Simulation summary

compound, space group, case, theory, remark, computed least direct gap [eV], observed
hexagonal InGaO3, P6_3/mmc, geometry: r2SCAN, an optimally tuned hybrid with spin-orbit coupling, -, 4.21, "InGaO3 (β-Ga2O3 type, C2/m): band gap = 3.3 eV (approximate)"
DyFeO3 orthoferrite, -, -, PBE, 4f levels left out, 0.57, DyFeO3 (Pnma): band gap = 2.1 eV (nanostructure)